First-principles data

Gd3CuO6 [C2/m] / r²SCAN / maximum magnetic moment on an individual atom: 6.84 Bohr magnetons / magnetization: 0.00 T / energy gain of the FM state over the most stable alternative spin configuration: -4 meV per magnetic atom
NaFeF4 [I41md] / r2SCAN+U / maximum magnetic moment on an individual atom: 3.99 Bohr magnetons / magnetization: 0.00 T / energy gain of the FM state over the most stable alternative spin configuration: -40 meV per magnetic atom
tetragonal CeYBi [I4/mmm] / GGA-PBE / maximum magnetic moment on an individual atom: 0.50 Bohr magnetons / magnetization: 0.00 T / absolute DOS spin polarization at EF: 0.0 % / energy gain of the FM state over the most stable alternative spin configuration: -1 meV per magnetic atom
Ac2FeCrO6 [R-3] / r2SCANh / maximum magnetic moment on an individual atom: 3.97 Bohr magnetons / magnetization: 0.19 T / energy gain of the FM state over the most stable alternative spin configuration: -14 meV per magnetic atom
monoclinic EuH2B2O3 [P21] / r²SCAN (remark: the magnetic order is undecided) / maximum magnetic moment on an individual atom: 6.72 Bohr magnetons / magnetization: 1.08 T / energy gain of the FM state over the most stable alternative spin configuration: 0.0 meV per magnetic atom
MnNpF6 [R-3] / r2SCAN+U / maximum magnetic moment on an individual atom: 4.24 Bohr magnetons / magnetization: 0.67 T / energy gain of the FM state over the most stable alternative spin configuration: 7 meV per magnetic atom
tetragonal LiCuFe2Te4 [I-42m] / r2SCAN+rVV10 / maximum magnetic moment on an individual atom: 3.42 Bohr magnetons / magnetization: 0.00 T / energy gain of the FM state over the most stable alternative spin configuration: -364 meV per magnetic atom
orthorhombic ruthenium arsenide [Pnma] / r2SCAN+rVV10 / maximum magnetic moment on an individual atom: 0.32 Bohr magnetons / magnetization: 0.00 T / absolute DOS spin polarization at EF: 0.0 % / energy gain of the FM state over the most stable alternative spin configuration: -13 meV per magnetic atom
orthorhombic ScCr2O3Cl3 [Pmmn] / r2SCAN+rVV10 (remark: the magnetic order is undecided) / maximum magnetic moment on an individual atom: 2.45 Bohr magnetons / magnetization: 0.47 T / energy gain of the FM state over the most stable alternative spin configuration: 0.0 meV per magnetic atom
cubic Li3FeP2 [Pn-3m] / GGA-PBE / maximum magnetic moment on an individual atom: 2.94 Bohr magnetons / magnetization: 0.00 T / energy gain of the FM state over the most stable alternative spin configuration: -370 meV per magnetic atom
tetragonal Sr2Co2O5 [I-42m] / r2SCAN+U / maximum magnetic moment on an individual atom: 2.72 Bohr magnetons / magnetization: 0.00 T / energy gain of the FM state over the most stable alternative spin configuration: -226 meV per magnetic atom; vs measured: SrCoO2.5 (Ima2): ordered moment = 3.12 μB (for Co, give or take 0.13, the larger of two, on the octahedral site, at 10 K, by neutron diffraction, on a powder)
monoclinic CrAsS4 [C2/m] / GGA-PBE / maximum magnetic moment on an individual atom: 2.43 Bohr magnetons / magnetization: 0.00 T / energy gain of the FM state over the most stable alternative spin configuration: -22 meV per magnetic atom
L21 CeAu2In / r²SCAN / maximum magnetic moment on an individual atom: 0.92 Bohr magnetons / magnetization: 0.00 T / absolute DOS spin polarization at EF: 0.0 % / energy gain of the FM state over the most stable alternative spin configuration: -2 meV per magnetic atom
monoclinic KTcO(AsO4) [C2/c] / r²SCAN / maximum magnetic moment on an individual atom: 1.37 Bohr magnetons / magnetization: 0.00 T / energy gain of the FM state over the most stable alternative spin configuration: -364 meV per magnetic atom
tetragonal NpRu2Si2 [I4/mmm] / GGA-PBE / maximum magnetic moment on an individual atom: 3.45 Bohr magnetons / magnetization: 0.50 T / absolute DOS spin polarization at EF: 29 % / energy gain of the FM state over the most stable alternative spin configuration: 13 meV per magnetic atom; vs measured: ordered moment = 1.5 μB (for Np)
Rb2UF6 [Cmcm] / r²SCAN / maximum magnetic moment on an individual atom: 1.66 Bohr magnetons / magnetization: 0.00 T / energy gain of the FM state over the most stable alternative spin configuration: -1 meV per magnetic atom
Ag2Fe3O2F7 [Ima2] / r2SCAN+U / maximum magnetic moment on an individual atom: 3.85 Bohr magnetons / energy gain of the FM state over the most stable alternative spin configuration: -236 meV per magnetic atom
triclinic cobalt hexafluorozirconate [P-1] / r2SCAN+U / maximum magnetic moment on an individual atom: 2.66 Bohr magnetons / magnetization: 0.00 T / energy gain of the FM state over the most stable alternative spin configuration: -1 meV per magnetic atom
rhombohedral manganese uranate [R-3m] / r2SCAN+U / maximum magnetic moment on an individual atom: 4.29 Bohr magnetons / magnetization: 0.00 T / energy gain of the FM state over the most stable alternative spin configuration: -3.3 meV per magnetic atom
tetragonal cobalt(III) fluoride [P42/mnm] / r2SCAN+U / maximum magnetic moment on an individual atom: 3.09 Bohr magnetons / magnetization: 0.00 T / energy gain of the FM state over the most stable alternative spin configuration: -83 meV per magnetic atom; vs measured: CoF3 (R-3c): ordered moment = 4.4 μB (for Co, 4.2 K)
orthorhombic Li4Mn3Ge2P6 [C222] / r²SCAN / maximum magnetic moment on an individual atom: 3.96 Bohr magnetons / magnetization: 0.19 T / absolute DOS spin polarization at EF: 27 %
hexagonal diiron phosphide [P-62m] / GGA-PBE / maximum magnetic moment on an individual atom: 2.18 Bohr magnetons / magnetization: 1.03 T / absolute DOS spin polarization at EF: 67 % / energy gain of the FM state over the most stable alternative spin configuration: 13 meV per magnetic atom; vs measured: ordered moment = 2.2 μB (for Fe, the largest, at the site with five P neighbours, by neutron diffraction), saturation moment per atom = 0.98 μB (hexagonal)
monoclinic LiCoF4 [P21] / r²SCAN / maximum magnetic moment on an individual atom: 3.01 Bohr magnetons / magnetization: 0.00 T / energy gain of the FM state over the most stable alternative spin configuration: -76 meV per magnetic atom; vs measured: LiCoF4 (P21/c): ordered moment = 3.62 μB (for Co, at 2 K, by neutron diffraction, on a powder)
orthorhombic MnFeGaO4 [Imma] / r2SCAN+U / maximum magnetic moment on an individual atom: 3.99 Bohr magnetons / magnetization: 0.00 T / energy gain of the FM state over the most stable alternative spin configuration: -120 meV per magnetic atom; vs measured: MnFeGaO4 (spinel, Fd-3m): saturation moment per atom = 0.119 μB (quenched)